Calculated properties

| Compound | Symmetry | Case | measured | Method | Remark | Highest Γ-point phonon frequency [cm⁻¹] |
|---|---|---|---|---|---|---|
| Bi1 Nb1 O4 | #15 | - | Bi1 Nb1 O4 (Pnna): highest zone-centre phonon 894 cm⁻¹ (powder, Raman scattering at room temperature) | LC-ωPBE | without LO-TO splitting | 799 |
| Ca2SiAl | Cmcm | - | - | PET-OMAD-S (machine-learned potential) | without LO-TO splitting | 358 |
| B1 Bi1 Ca3 O3 | #194 | on the lattice of Ca3BSbO3 | - | GGA-PBEsol | without LO-TO splitting | 1266 |
| Cs1 I6 In1 Sr1 | #149 | - | - | r²SCAN | without LO-TO splitting | 145 |
| In1 S1 Sb1 Se2 | #156 | - | - | DFT-LDA | without LO-TO splitting | 226 |
| Ge2 Ni1 Pd2 Ru1 | #115 | +1.5% uniaxial strain along [001], other dimensions held | - | r²SCAN | without LO-TO splitting | 271 |
| Mo4 Ta3 | #160 | - | - | GGA-PBEsol | without LO-TO splitting | 237 |
| As1 Ca2 N1 Zn1 | #11 | - | - | r²SCAN | without LO-TO splitting | 631 |
| Al1 As2 Ga2 In1 Sb2 | #8 | - | - | DFT-LDA | without LO-TO splitting | 340 |
| K2 Pt1 S2 | #36 | - | - | GGA-PBEsol | without LO-TO splitting | 352 |
| Nb1 Si4 Ti1 | #22 | - | - | GGA-PBEsol | without LO-TO splitting | 427 |
| Al1 In2 P1 Sb2 | #8 | - | - | r²SCAN | without LO-TO splitting | 406 |
| Ba1 Cr1 O6 Sr1 Ta1 | #216 | at 6 GPa | - | MACE-MPA-0 (machine-learned potential) | not the ground state; without LO-TO splitting | 831 |
| Hf1 Mo2 Si6 | #21 | - | - | GGA-PBEsol | without LO-TO splitting | 414 |
| MgTaRuIr | F-43m | - | - | GGA-PBEsol | without LO-TO splitting | 336 |
| B1 Hf1 In1 Ti2 | #123 | - | - | BEEF-vdW | without LO-TO splitting | 660 |
| MgCdZnO3 | P-3m1 | - | - | r²SCAN | without LO-TO splitting | 614 |
| As1 Cs1 Rb2 | #225 | - | - | r²SCAN | without LO-TO splitting | 87 |
| Al2 B2 Ga1 Sb5 | #44 | - | - | r²SCAN | without LO-TO splitting | 522 |
| Cd1 Cu2 S1 Se3 Sn1 | #8 | +1% uniaxial strain along [010] | - | GGA-PBEsol | without LO-TO splitting | 305 |
| Al3B2As5 | Imm2 | - | - | HSE | without LO-TO splitting | 618 |
| Mg1 S3 Se2 Zn4 | #160 | +3.6% uniaxial strain along [1-100], other dimensions held | - | r²SCAN | without LO-TO splitting | 370 |
| As1 Ru1 Te1 | #14 | - | - | GGA-PBEsol | without LO-TO splitting | 302 |
| InGa3AlAs2Sb3 | Cm | at 3 GPa | - | HSE | without LO-TO splitting | 348 |